DFT results

PBEsol predicts that a nanosheet of W<sub>2</sub>NbS<sub>6</sub> (+1.2% uniaxial strain along the shortest lattice vector) has an electronic DOS in a window of about ±0.2 eV centered on the Fermi energy of 0.327 states/eV per atom.
PBE0@PBE predicts that LaHfNO2 (Pmma) has a calculated energy gap of 3.2 eV. Measurements on LaHfNO2 (Pnma) find a band gap of 3.35 eV.
RPBE+D3 predicts that MgZnSe2 (P3m1) has an electron effective mass m* of 0.14 m₀.
LDA gives rutile TiO2 (P42/mnm) (+1.5% biaxial strain in the (100) plane) an average volume per atom of 10 Å³ per atom. Experiment gives unstrained TiO2 (P42/mnm) a volume of 10.41 Å³/atom (diffraction).